Highest zone-center phonon (calculated without LO-TO splitting), by material and method

tetragonal BaTiO3 (P4mm): measured: 515 cm⁻¹ (single crystal, Raman); 519 cm⁻¹ (polycrystal, Raman) | calculated: GGA-PBEsol 520.5 cm⁻¹; r²SCAN 551.9 cm⁻¹; LDA 506.4 cm⁻¹
alpha-Ge: measured: 300 cm⁻¹ (at room temperature, by Raman spectroscopy, on intrinsic Ge); 300.6 cm⁻¹ (diamond, Raman); 300.7 cm⁻¹ (diamond, single crystal, 298 K, Raman scattering); 301 cm⁻¹ (Raman spectroscopy) | calculated: GGA-PBEsol 285.6 cm⁻¹; r²SCAN 297 cm⁻¹; LDA 293.8 cm⁻¹
FeSb2O4 (P42/mbc): measured: 709 cm⁻¹ (polarised Raman) | calculated: r²SCAN 712 cm⁻¹; GGA-PBE 677 cm⁻¹; LDA 637 cm⁻¹
rutile MgF2 (P42/mnm): measured: 515 cm⁻¹ (polarized Raman scattering at room temperature); 511.2 cm⁻¹ (rutile, single crystal, 300 K, Raman spectroscopy) | calculated: GGA-PBE 493.5 cm⁻¹; GGA-PBEsol 507 cm⁻¹; HSE06 511 cm⁻¹